First-principles data

Crystal; Space group; Case; Functional; Remark; Result; experiment
ordered Cd0.5Zn0.5O; P3m1, #156; (0001) in-plane biaxial strain of -1%; PBEsol; -; lattice strain perpendicular to the (0001) planes 0.959 %; -
O8Si3Ti; C2/m, #12; -; GLLB-SC; -; conduction-band effective mass 2.75 m₀; -
ordered Ta0.4Nb0.6N; P-6m2, #187; -; PBE; doubtful; DOS within ~0.2 eV of EF 0.081 states/eV per atom; -
gamma-N4Si3; -; -; PBEsol; -; "lowest ω_opt(Γ) (< 0 if imaginary) 309.2 cm^-1; ε∞ (isotropic average) 5.312; polarization-averaged long-wavelength refractive index 2.305; optical anisotropy Δn (ne − no) 0.000"; "N4Si3 (amorphous): electronic permittivity 3.8; N4Si3 (hexagonal): refractive index 2.04 (at 589.3 nm)"
ordered YTa0.5Nb0.5O4; C2, #5; -; r²SCAN; doubtful: it includes the strain energy of another functional's geometry; ΔEf -3.5 eV atom⁻¹; -
B2 OsZr; -; -; revPBE; -; "DOS within ~0.2 eV of EF 0.195 states/eV per atom; Fermi velocity averaged over the Fermi surface 9.060 10⁵ m/s"; -
ordered In0.5Ga0.5Te0.5Se0.5; P2/m, #10; -; PW91; -; DOS within ~0.4 eV of EF 0.376 states/eV per atom; -
Cr3O6Ti; R3, #146; strained +4.5% in shear between [1-100] and [0001]; LDA; -; magnetic moment 0.2 μB/atom; -
tetragonal O3SrTi; I4/mcm, #140; (001) in-plane biaxial strain of -3.6%; PBE; -; atomic volume 12 Å3/atom; unstrained O3SrTi (I4/mcm): volume 11.84 Å³/atom (diffraction)
BiIn; P4/nmm, #129; +1.2% axial strain in the [001] direction; PBE; -; "a 4.944 angstrom; unit cell dimension c 5.148 angstrom; density ρ 8.544 g/cm³; ⟨dNN⟩ 3.157 angstrom; shortest center-to-vertex distance in the Bi coordination polyhedron 3.157 angstrom; largest Bi–ligand distance in the first coordination shell 3.157 angstrom"; unstrained BiIn (P4/nmm): a = 5.015, c = 4.781 Å
Hg2AsBr; P3m1; -; PBE; without LO-TO splitting; highest-frequency Γ mode without LO–TO splitting 182 cm^-1; -
ordered In0.25Ga0.5Al0.25Sb; Pm, #6; -; PBE; -; atomic volume 32 Å3/atom; -
CoCu2Ni; Pmm2, #25; -; PET-OMat-S (machine-learned potential); without LO-TO splitting; highest-frequency Γ mode without LO–TO splitting 273 cm^-1; -
GdCo2; F-43m; -; PBEsol; -; "DOS within ~0.2 eV of EF 1.365 states/eV per atom; highest spin magnetic moment among all atomic sites 6.776 μB"; -
Ta2WC3; P-3m1; -; PBE; -; atomic volume 11 Å3/atom; -
K2Se; Fm-3m, #225; in the unit cell of K2Te; TASK; -; conduction-band effective mass 0.43 m₀; -
Cu5Ni; C2/m, #12; (001) in-plane biaxial strain of -2.25%; PBEsol; -; "DOS within ~0.2 eV of EF 0.402 states/eV per atom; mean in-plane stress (negative in compression) -8.946 GPa"; -
SnGe7Si4; P3m1; +1% biaxial strain in the (0001) plane; PET-MAD-S 1.6 (machine-learned potential); -; "E(ε) − E(0) 2.195 meV atom⁻¹; mean in-plane stress (negative in compression) 1.525 GPa"; -
Mg3In2GeO8; Cm; on the lattice of Cd3In2GeO8; PBE; -; theoretical energy gap 1.4 eV; -
FeO3SSc2; P-6m2, #187; AFM, alternating (0001) planes; PBE; -; "DOS within ~0.4 eV of EF 0.202 states/eV per atom; highest spin magnetic moment among all atomic sites 3.419 μB"; -
KNaTa2O6; P4/mmm; -; PBE; -; "lowest ω_opt(Γ) (< 0 if imaginary) -50.24 cm^-1; ε∞ (isotropic average) 5.347"; -
Sb; I41/amd; -; WC; -; DOS within ~0.4 eV of EF 0.544 states/eV per atom; -
CdPbSe2; R3m, #160; -; PBE; -; conduction-band effective mass 0.27 m₀; -
MnO4SnZn; Pnma, #62; -; r²SCAN; -; magnetic moment 0.0 μB/atom; -
ordered Cd1.5Mg0.5SnO4; Pm, #6; -; PBE0@PBE; -; theoretical minimum direct band gap 3.146 eV; -
BiLi2NbO6; R3, #146; -; PBE; without LO-TO splitting; highest-frequency Γ mode without LO–TO splitting 716 cm^-1; -
In4N3Cl3; Cm; +1% biaxial strain in the (001) plane; PBEsol; -; atomic volume 21 Å3/atom; -
BiInSr; P6_3/mmc, #194; -; PET-OMAD-S (machine-learned potential); -; ΔEf -0.5 eV atom⁻¹; -
MoNb; Cmmm, #65; strained +5.4% in shear between [010] and [001]; RPBE; -; "DOS within ~0.2 eV of EF 0.635 states/eV per atom; Fermi velocity averaged over the Fermi surface 7.494 10⁵ m/s"; -
Hf3GeO8; P-4m2; -; PBE; doubtful: it includes the strain energy of another functional's geometry; ΔEf -2.8 eV atom⁻¹; -
CrFe11Si4; R-3m, #166; -; PBE; -; atomic volume 11 Å3/atom; -
CuAuSn8; C222; -; PBE; -; DOS within ~0.2 eV of EF 0.482 states/eV per atom; -